First-principles data

With r2SCAN+D4, we obtain for C4HNBr3 (#2) a theoretical band-gap energy of 2.13 eV.
With HSE, we obtain for Ca3Th3Sb2Se6 (R3) a theoretical band-gap energy of 0.88 eV.
With HSE, we obtain for Cd(OH)2 (Cmc21) a theoretical band-gap energy of 3.24 eV. When Cd(OH)2 (P-3m1) is measured, the band gap is 4.45 eV (nanostructure, 40 nm, optical absorption).
Calculations on BiAl2AsO6 (P-3) with r2SCAN+rVV10 yield a theoretical band-gap energy of 0.97 eV.